| formula | space group | system | method | remark | mean atomic volume [Å³/atom] | expt. |
|---|---|---|---|---|---|---|
| ordered Si0.5Ge0.25Sn0.25 | No. 166 | - | TM | - | 23.8 | - |
| Al2 Ca1 Zn2 | No. 139 | - | WC | - | 18.9 | - |
| As6 Ga5 In1 | No. 157 | - | HSE06 hybrid DFT | - | 23.8 | - |
| Sr2In2O5 | C2/m | - | PET-OMat-S (machine-learned potential) | - | 15.4 | Sr2In2O5 (Ima2): volume = 15.46 Å³/atom (diffraction) |
| Hf1 P2 V3 | No. 107 | - | r2SCAN meta-GGA | - | 14.0 | - |
| Cd2 Ga2 O5 | No. 160 | - | HSE12 | - | 12.4 | - |
| In1 Lu1 O8 P2 | No. 119 | - | PET-OMAD-S (machine-learned potential) | - | 11.3 | - |
| Cr1 N1 Ti2 | No. 166 | - | PET-OMat-S (machine-learned potential) | - | 12.3 | - |
| kesterite Cu2ZnGeTe4 | - | - | PET-OMAD-S (machine-learned potential) | - | 26.8 | - |
| Bi2 Pb1 Zn1 | No. 122 | - | r2SCAN meta-GGA | - | 36.1 | - |
| Sc3Se2S2 | C2/m | +1% biaxial strain in the (001) plane | GGA-PBEsol | - | 20.7 | - |
| ordered In0.5Al0.5Sb | No. 160 | - | PET-OMAD-S (machine-learned potential) | - | 31.8 | - |
| L12 Ni3Sn | - | - | LAK | - | 13.3 | volume = 13.03 Å³/atom (diffraction) |
| Co1 Fe1 In1 V1 | No. 216 | - | GGA-PBEsol | not the ground state | 12.9 | - |
| C1 N1 Ru2 W2 | No. 6 | - | vdW-DF2 | - | 12.9 | - |
| Cs2HgS2 | I4/mmm | - | r2SCAN meta-GGA | - | 43.5 | - |
| La1 Ni2 P2 | No. 139 | P = 2.5 GPa | GGA-PBEsol | - | 14.7 | La1 Ni2 P2 (I4/mmm) at ambient pressure: volume = 15.47 Å³/atom (diffraction) |
| orthorhombic zinc germanium nitride | - | ε_[100] = +1%, uniaxial | r2SCAN meta-GGA | - | 11.4 | unstrained ZnGeN2 (Pna21): volume = 11.40 Å³/atom (diffraction) |
| chalcopyrite silver gallium telluride | - | ε_[110] = -0.75%, uniaxial | r2SCAN meta-GGA | - | 30.6 | unstrained AgGaTe2 (I-42d): volume = 29.51 Å³/atom (diffraction) |
| ordered Ga0.875Al0.125 | No. 187 | - | GGA-PBEsol | - | 17.6 | - |
| B4 Ca1 Y1 | No. 191 | - | HSE06 hybrid DFT | - | 12.1 | - |
| wurtzite InP | P63mc | - | GGA-PBEsol | - | 25.4 | InP (F-43m): volume = 25.27 Å³/atom (diffraction) |
| PbMnF6 | R-3 | - | r2SCAN meta-GGA | - | 14.5 | - |
| ordered Ac2Se1.5S0.5Te | No. 8 | ε_[010] = -0.5%, uniaxial | GGA-PBEsol | - | 33.8 | - |